Relaxed structures from a DFT study of 3C-SiC (F-43m) with B on 1.56% of the Si sites (7.6×10²⁰ cm⁻³); periodic array of neutral dopants, at the undoped r2SCAN lattice

They can include metastable forms, forms that only their symmetry keeps from distorting, and reference structures, such as a clean host or a free molecule. Many lattices were held, and may come from another functional.

A doped cell (1 B, 64 C and 63 Si atoms), relaxed in r2SCAN on the undoped crystal's lattice:
128
Lattice="0 8.7134 8.7134 8.7134 0 8.7134 8.7134 8.7134 0" pbc="T T T"
B 0 0 0
Si 2.147 2.147 0.003
Si 4.357 4.357 0.001
Si 6.567 6.567 0.003
C 1.022 1.022 1.022
C 7.692 7.692 1.022
C 3.259 3.259 1.086
C 5.455 5.455 1.086
Si 2.147 0.003 2.147
Si 0.003 2.147 2.147
Si 8.71 6.567 2.147
Si 6.567 8.71 2.147
Si 4.352 2.177 2.177
Si 2.177 4.352 2.177
Si 6.537 4.362 2.177
Si 4.362 6.537 2.177
C 3.259 1.086 3.259
C 1.086 3.259 3.259
C 5.446 3.267 3.267
C 3.267 5.446 3.267
C 7.627 5.455 3.259
C 5.455 7.627 3.259
C 9.802 7.625 3.266
C 7.625 9.802 3.266
Si 4.357 0.001 4.357
Si 2.177 2.177 4.352
Si 6.537 2.177 4.362
Si 0.001 4.357 4.357
Si 4.357 4.357 4.357
Si 8.713 4.357 4.357
Si 2.177 6.537 4.362
Si 6.537 6.537 4.352
Si 10.889 6.537 4.353
Si 4.357 8.713 4.357
Si 8.713 8.713 4.352
Si 6.537 10.889 4.353
C 3.267 3.267 5.446
C 5.446 5.446 5.446
C 9.803 5.446 5.446
C 7.625 7.625 5.445
C 11.981 7.624 5.446
C 5.446 9.803 5.446
C 9.802 9.802 5.445
C 7.624 11.981 5.446
C 5.455 1.086 5.455
C 7.627 3.259 5.455
C 1.086 5.455 5.455
C 3.259 7.627 5.455
Si 4.362 2.177 6.537
Si 2.177 4.362 6.537
Si 6.537 4.352 6.537
Si 10.889 4.353 6.537
Si 4.352 6.537 6.537
Si 8.713 6.534 6.534
Si 13.074 6.537 6.537
Si 6.534 8.713 6.534
Si 10.892 8.714 6.534
Si 4.353 10.889 6.537
Si 8.714 10.892 6.534
Si 6.537 13.074 6.537
Si 6.567 0.003 6.567
Si 8.71 2.147 6.567
Si 0.003 6.567 6.567
Si 2.147 8.71 6.567
C 5.455 3.259 7.627
C 9.802 3.266 7.625
C 7.625 5.445 7.625
C 11.981 5.446 7.624
C 3.259 5.455 7.627
C 5.445 7.625 7.625
C 9.803 7.624 7.624
C 14.16 7.625 7.625
C 3.266 9.802 7.625
C 7.624 9.803 7.624
C 11.981 9.802 7.625
C 5.446 11.981 7.624
C 9.802 11.981 7.625
C 7.625 14.16 7.625
C 7.692 1.022 7.692
C 1.022 7.692 7.692
Si 6.567 2.147 8.71
Si 4.357 4.357 8.713
Si 8.713 4.352 8.713
Si 6.534 6.534 8.713
Si 10.892 6.534 8.714
Si 2.147 6.567 8.71
Si 4.352 8.713 8.713
Si 8.713 8.713 8.713
Si 13.075 8.713 8.713
Si 6.534 10.892 8.714
Si 10.892 10.892 8.713
Si 8.713 13.075 8.713
C 7.625 3.266 9.802
C 5.446 5.446 9.803
C 9.802 5.445 9.802
C 3.266 7.625 9.802
C 7.624 7.624 9.803
C 11.981 7.625 9.802
C 5.445 9.802 9.802
C 9.803 9.803 9.803
C 14.16 9.802 9.802
C 7.625 11.981 9.802
C 11.981 11.981 9.803
C 9.802 14.16 9.802
Si 6.537 4.353 10.889
Si 4.353 6.537 10.889
Si 8.714 6.534 10.892
Si 6.534 8.714 10.892
Si 10.892 8.713 10.892
Si 8.713 10.892 10.892
Si 13.074 10.889 10.889
Si 10.889 13.074 10.889
C 7.624 5.446 11.981
C 5.446 7.624 11.981
C 9.802 7.625 11.981
C 7.625 9.802 11.981
C 11.981 9.803 11.981
C 9.803 11.981 11.981
C 14.159 11.981 11.981
C 11.981 14.159 11.981
Si 6.537 6.537 13.074
Si 8.713 8.713 13.075
Si 10.889 10.889 13.074
Si 13.07 13.07 13.07
C 7.625 7.625 14.16
C 9.802 9.802 14.16
C 11.981 11.981 14.159
C 14.159 14.159 14.159
